First-principles data

According to r2SCAN, Ru4PtNi (Cm) (Cm order with 50% unlike pairs) has a V/N of 13.4 Å3/atom.

At the PBEsol level, Cu3NiAl6 (Amm2, no. 38) shows a V/N of 13.5 Å3/atom.

Measurements on unstrained CsIO3 (R3m) find a volume of 20.37 Å³/atom (296 K, diffraction). According to PBEsol+D3(BJ), CsIO3 (R3m, no. 160) (-2.4% (0001) biaxial strain) has a V/N of 17.9 Å3/atom.

According to PBEsol, Pd5Ag2Cu2Sn3 (Imm2, no. 44) (-1.2% uniaxial deformation along [001]) has a V/N of 15.9 Å3/atom.

At the PBEsol level, BaNbP2 (R-3m) shows a V/N of 21.6 Å3/atom.

According to SevenNet-l3i5 (machine-learned potential), NpRh2Ge2 (I4/mmm, no. 139) has a V/N of 17.9 Å3/atom.

At the r²SCAN+D3(BJ) level, C6H4ClNO (P21, no. 4) shows a V/N of 11.5 Å3/atom.

According to PBEsol, NaBaHgBi (F-43m, no. 216) has a V/N of 32.3 Å3/atom.

When unstrained MgSiO3 (Pbca) is measured, the volume is 10.43 Å³/atom (diffraction). According to r2SCAN, MgSiO3 (P21/c, no. 14) (+3% (100) biaxial strain) has a V/N of 10.9 Å3/atom.

When Li2UO4 (Pnma) is measured, the volume is 11.73 Å³/atom (diffraction). At the r2SCAN level, Li2UO4 (Cmmm, no. 65) shows a V/N of 12.8 Å3/atom.

At the r2SCAN level, HfPd5Al4 (P4/mmm, no. 123) shows a V/N of 14.9 Å3/atom.

At the GFN1-xTB (tight binding) level, Sn9Si2C (P3m1) (-0.8% uniaxial strain along [1-100]) shows a V/N of 27.9 Å3/atom.

Experiment gives AgGaO2 (Pna21) a volume of 13.59 Å³/atom (293 K, diffraction). At the PBEsol level, alpha-AgGaO2 (R-3m) shows a V/N of 11.9 Å3/atom.

At the PET-OMAD-S (machine-learned potential) level, HgB2GeO6 (R-3) shows a V/N of 10.0 Å3/atom.

According to PBEsol, Pd5Ni4 (C2/m) has a V/N of 12.9 Å3/atom.

At the PET-MAD-S 1.6 (machine-learned potential) level, Au2CuTiTe4 (I-42m, no. 121) shows a V/N of 29.0 Å3/atom.

According to PBEsol, Mo4CrSi3 (I4/mcm, no. 140) (-0.5% (100) biaxial strain) has a V/N of 13.4 Å3/atom.

According to SevenNet-0 (machine-learned potential), CoIr3 (Pm-3m, no. 221) has a V/N of 13.7 Å3/atom.

According to PBEsol, YRu4Si6 (I-42m, no. 121) (-4.5% uniaxial deformation along [110]) has a V/N of 15.6 Å3/atom.

At the LDA level, CaFe2Si2 (I4/mmm, no. 139) (-2% uniaxial deformation along [001]) (remark: doubtful) shows a V/N of 14.3 Å3/atom.

According to PET-OMat-S (machine-learned potential), Zr2FeSi2 (C2/m, no. 12) (-0.5% uniaxial deformation along [001]) has a V/N of 16.1 Å3/atom.

At the r2SCAN level, Ag3VTe4 (P-43m, no. 215) shows a V/N of 32.9 Å3/atom.

In experiments on Ca2SnO4 (Pbam), the volume is 13.02 Å³/atom (diffraction). At the r2SCAN level, Ca2SnO4 (I4/mmm, no. 139) shows a V/N of 13.8 Å3/atom.

Experiment gives FeS (P-62c) at ambient pressure a volume of 15.10 Å³/atom (diffraction). At the MS1 level, FeS (P-6m2, no. 187) (at 6 GPa) (remark: not the ground state; doubtful) shows a V/N of 13.3 Å3/atom.

According to PET-OMat-S (machine-learned potential), NbRhPtPd (P4mm, no. 99) has a V/N of 15.7 Å3/atom.

According to r2SCAN, V3Cu (Pm-3m, no. 221) has a V/N of 12.9 Å3/atom.

At the PET-OMat-S (machine-learned potential) level, MoPtGa (Cmmm, no. 65) shows a V/N of 15.5 Å3/atom.

At the PBEsol level, CuMoFe2Pt4 (P4/mmm, no. 123) (-0.75% (001) biaxial strain) shows a V/N of 13.6 Å3/atom.

At the PBEsol level, Y3Mn2In3 (P-62m, no. 189) shows a V/N of 22.8 Å3/atom.

At the r2SCAN level, CdHg4Se2Te3 (C2/m) (at 3 GPa) shows a V/N of 25.4 Å3/atom.

At the r2SCAN level, AlRu7 (P2/m, no. 10) shows a V/N of 13.7 Å3/atom.

At the PBEsol level, Mo2RuNiSi2 (P-4m2, no. 115) shows a V/N of 15.0 Å3/atom.